DFT results

cubic calcium (Ca) [No. 229] | DFT (PBE) | mean atomic volume 42.2 Å3/atom; vs experimental value: Ca (Fm-3m): volume 43.93 Å³/atom (298 K, diffraction)